crystal & symmetry & case & method & remark & result & experimental value \\
\hline
tetragonal Y$_2$LuGaN & P4/mmm & same cell size and shape as Y$_2$ScGaN & r²SCAN & - & DOS within ~0.2 eV of E$_F$ 0.378 states/eV per atom; direction-averaged Drude plasma frequency 3.454 eV; basal-plane Drude plasma energy ħω_p 3.538 eV; intraband plasma energy for polarisation parallel to the c axis 3.280 eV; direction-averaged resistivity scaling figure of merit (ρ$_{0λ}$) 20.36 10⁻¹⁶ Ω m²; ρ$_{0λ}$ within the basal plane 19.41 10⁻¹⁶ Ω m² & - \\
monoclinic ZrWGe$_2$Si$_2$ & C2/m & - & PET-OMAD-S (machine-learned potential) & - & B$_0$ 144 GPa & - \\
tetragonal CuGeP$_2$ & I$\bar{4}$2d & - & PET-OMat-S (machine-learned potential) & - & atomic volume 19 Å3/atom & - \\
Sc2HfNbGe2 & P-4m2 & on the lattice of Sc2TiNbGe2 & HSE & - & lowest q = 0 optical phonon frequency ν$_{opt}$ (minus sign if imaginary) 130.7 cm-1 & - \\
rhombohedral Hg$_2$Zn$_3$S$_5$ & R3m & - & MS0 & - & hole effective mass m$_h$* harmonically averaged over directions 0.356 m₀ & - \\
cubic TiTaWAl & F$\bar{4}$3m & - & PET-MAD-S 1.6 (machine-learned potential) & - & formation energy -0.2 eV atom⁻¹ & - \\
chalcopyrite AgGaSe$_2$ & I$\bar{4}$2d & under 1.5 GPa pressure & MACE-MPA-0 (machine-learned potential) & - & atomic volume 25 Å3/atom & AgGaSe2 (I-42d) at ambient pressure: volume = 24.42 Å³/atom (diffraction) \\
KMgBi & P4/nmm & at 2 GPa & r²SCAN & without LO-TO splitting & highest phonon wavenumber at q = 0 (without LO–TO splitting) 266 cm-1 & - \\
tetragonal LaAu$_2$ZnAl & I$\bar{4}$m2 & - & GGA-PBEsol & - & DOS within ~0.2 eV of E$_F$ 0.662 states/eV per atom; direction-averaged Drude plasma frequency 5.527 eV; basal-plane Drude plasma energy ħω_p 5.914 eV; intraband plasma energy for polarisation parallel to the c axis 4.656 eV; direction-averaged resistivity scaling figure of merit (ρ$_{0λ}$) 10.14 10⁻¹⁶ Ω m²; ρ$_{0λ}$ within the basal plane 8.669 10⁻¹⁶ Ω m² & - \\
Rb2CaBrClI2 & Immm & - & r²SCAN & - & atomic volume 40 Å3/atom & - \\
Sr2CdO2Br2 & C2/m & - & MACE-MPA-0 (machine-learned potential) & without LO-TO splitting & highest phonon wavenumber at q = 0 (without LO–TO splitting) 505 cm-1 & - \\
rhombohedral Zr$_2$CSn & R$\bar{3}$m & - & vdW-DF2 & - & formation energy -0.7 eV atom⁻¹ & - \\